Calculated properties

Within r²SCAN, Zr₂RuO₆ [Pca2₁] is found to have a largest atomic moment of 0.96 μB, a magnetisation of 0.00 T and a lead of parallel spins over the best other order of -41 meV per magnetic atom.
Within r²SCAN+U, LiCrTc2O6 [R3] is found to have a largest atomic moment of 2.41 μB, a magnetisation of 0.34 T and a lead of parallel spins over the best other order of -141 meV per magnetic atom.
Fe₁₆Ti₇O₃₂ [P4̄] was studied in r²SCAN+U, where its largest atomic moment equals 3.79 μB, its magnetisation equals 0.00 T and its lead of parallel spins over the best other order equals -30 meV per magnetic atom.
Within r²SCAN+rVV10, MgNiFeSnSe₄ [P2₁/m] is found to have a largest atomic moment of 3.25 μB and a lead of parallel spins over the best other order of -211.9 meV per magnetic atom.
Within r²SCAN, MnP-type FeAs [Pnma] is found to have a largest atomic moment of 2.02 μB, a magnetisation of 0.00 T, a size of the spin polarisation at Fermi level of 0.00 % and a lead of parallel spins over the best other order of -148 meV per magnetic atom. Experimentally, it has an ordered moment of 0.5 μB (MnP type, for Fe, double helix magnetic order).
Within r²SCAN, VMnH₄ [I4₁/amd] is found to have a largest atomic moment of 3.26 μB, a magnetisation of 0.00 T, a size of the spin polarisation at Fermi level of 0.00 % and a lead of parallel spins over the best other order of -38 meV per magnetic atom.
Within r²SCAN, Cd3Fe5Ga4S16 [P1] (remark: the magnetic order is undecided) is found to have a largest atomic moment of 3.47 μB, a magnetisation of 0.07 T and a lead of parallel spins over the best other order of -422 meV per magnetic atom.
Within r²SCAN, ordered W₀.₅Mo₀.₅Fe [R3m] is found to have a largest atomic moment of 2.68 μB, a magnetisation of 0.39 T, a size of the spin polarisation at Fermi level of 6 % and a lead of parallel spins over the best other order of -33 meV per magnetic atom.
Within r²SCAN, iron palladium [P2₁/m] is found to have a largest atomic moment of 3.26 μB, a magnetisation of 1.45 T and a size of the spin polarisation at Fermi level of 53 %. In the lab, FePd (CuAuI type, P4/mmm) shows an ordered moment of 2.85 μB (for Fe). In the lab, FePd (L1_0, P4/mmm) shows a saturation magnetisation of 1.382 T (298 K).
Ni₂Pd₆Sb [Immm] was studied in r²SCAN (remark: the magnetic order is undecided), where its largest atomic moment equals 1.03 μB, its magnetisation equals 0.00 T, its size of the spin polarisation at Fermi level equals 0.00 % and its lead of parallel spins over the best other order equals -2.4 meV per magnetic atom.
Fe₃GaO₆ [Pna2₁] was studied in HSE, where its largest atomic moment equals 3.95 μB, its magnetisation equals 0.55 T and its lead of parallel spins over the best other order equals -162 meV per magnetic atom.
Within r²SCAN+U, Al2VO4 [I-42d] is found to have a largest atomic moment of 2.11 μB, a magnetisation of 0.00 T and a lead of parallel spins over the best other order of -315 meV per magnetic atom.
YCr₂Fe₂Al₈ [Fmmm] was studied in r²SCAN, where its largest atomic moment equals 2.85 μB, its magnetisation equals 0.23 T, its size of the spin polarisation at Fermi level equals 20 % and its lead of parallel spins over the best other order equals -130 meV per magnetic atom.
Within r²SCAN, TaVWCrAgAl [Amm2] is found to have a largest atomic moment of 2.94 μB, a magnetisation of 0.16 T and a size of the spin polarisation at Fermi level of 1 %.
Within r²SCAN, cubic strontium ferrate(IV) is found to have a largest atomic moment of 3.21 μB, a magnetisation of 0.82 T, a size of the spin polarisation at Fermi level of 13 % and a lead of parallel spins over the best other order of 7 meV per magnetic atom. In the lab, it shows an ordered moment of 2.7 μB (cubic perovskite, for Fe, 77 K, stoichiometric, helical order) and a saturation moment per atom of 0.7 μB (in a saturating field, 4 K, pulsed-field magnetization along [111]).
Within r²SCAN, TiCr₂In [Pmma] is found to have a largest atomic moment of 2.77 μB, a magnetisation of 0.00 T and a size of the spin polarisation at Fermi level of 0.00 %.
Y₂CoSnO₆ [P2₁/c] was studied in r²SCAN+U+rVV10, where its largest atomic moment equals 2.53 μB and its lead of parallel spins over the best other order equals -68 meV per magnetic atom.
Cu3IrO5 [P-1] was studied in r²SCAN, where its largest atomic moment equals 0.59 μB, its magnetisation equals 0.00 T and its lead of parallel spins over the best other order equals -9 meV per magnetic atom.
TiTaO₃ [C2] was studied in r²SCAN+U, where its largest atomic moment equals 1.00 μB, its magnetisation equals 0.00 T and its lead of parallel spins over the best other order equals -78 meV per magnetic atom.
Within r²SCAN, Y₆CrGe [Pm] is found to have a largest atomic moment of 3.80 μB, a magnetisation of 0.10 T, a size of the spin polarisation at Fermi level of 43 % and a lead of parallel spins over the best other order of 84 meV per magnetic atom.
Within r²SCAN, GdNbSiN₄ [Cc] is found to have a largest atomic moment of 6.89 μB, a magnetisation of 0.00 T and a lead of parallel spins over the best other order of -1 meV per magnetic atom.
Tl2Mn(SO4)2·6H2O [P21/c] was studied in r²SCAN+U+rVV10 (remark: the magnetic order is undecided), where its largest atomic moment equals 4.27 μB, its magnetisation equals 0.17 T and its lead of parallel spins over the best other order equals 0.0 meV per magnetic atom.
TaMn₇Ni₈Sb₈ [F4̄3m] was studied in r²SCAN, where its largest atomic moment equals 3.96 μB, its magnetisation equals 0.85 T, its size of the spin polarisation at Fermi level equals 92 % and its lead of parallel spins over the best other order equals 55 meV per magnetic atom.
Within r²SCAN, Lu₃InC [Cmcm] is found to have a largest atomic moment of 0.13 μB, a magnetisation of 0.10 T and a size of the spin polarisation at Fermi level of 3 %.